Computed values

At the r2SCAN+rVV10 level, H8Zn3P2O12 (P21/c) (remark: doubtful) shows a direction-averaged hole mass m_h (harmonic mean) of 5.343 m₀.
At the DFT (PBEsol) level, rhombohedral copper(I) ferrite (remark: doubtful: it relaxed to a cell whose proportions differ from the given one's by over 8%) shows an average DOS within approximately ±0.2 eV of the Fermi level of 0.795 states/eV per atom, an avg. Fermi velocity v_F of 0.989 10⁵ m/s, a spin polarization around the Fermi energy of -96.23 % and a maximum spin magnetic moment on a single atom of 0.996 μB. Experimentally, it has an ordered moment of 4.4 μB (for Fe, by neutron diffraction).
At the DFT (PBEsol) level, Ti2Cu3 (Cmcm) (sheared by +4.5% between the [001] and [100] axes) shows an average DOS within approximately ±0.2 eV of the Fermi level of 0.732 states/eV per atom, a spin polarization around the Fermi energy of -8.91 %, a maximum spin magnetic moment on a single atom of 0.293 μB, an E_strained − E_unstrained of 6.132 meV atom⁻¹ and a σ_shear of 3.222 GPa.
At the WC level, NiPd2Fe (P4/mmm) shows an average DOS within approximately ±0.2 eV of the Fermi level of 0.805 states/eV per atom, a spin polarization around the Fermi energy of -62.93 % and a maximum spin magnetic moment on a single atom of 3.171 μB.
At the r2SCAN meta-GGA level, WP4 (C2/c) shows a unit-cell edge length a of 5.326 angstrom, a b-axis length of 11.14 angstrom, a c lattice constant of 5.877 angstrom, a theoretical density of 6.278 g/cc, an avg. NN distance r_NN of 2.243 angstrom and a β (conventional cell) of 111.0 degrees.
According to PET-OMat-S (machine-learned potential), Zr3TiNb2Ge4 (Amm2) has an average volume per atom of 18.2 Å3/atom.
According to PET-OMat-S (machine-learned potential), PtCo3Ge2 (P-6m2) has a c11 of 202.4 GPa, a c12 of 244.3 GPa, a c13 of 97.49 GPa, a c33 of 247.8 GPa and a c44 of 26.91 GPa.
At the DD-PBE0 level, ordered Hf0.5Zr0.5O2 (Cmmm) shows a theoretical E_g^dir of 5.630 eV.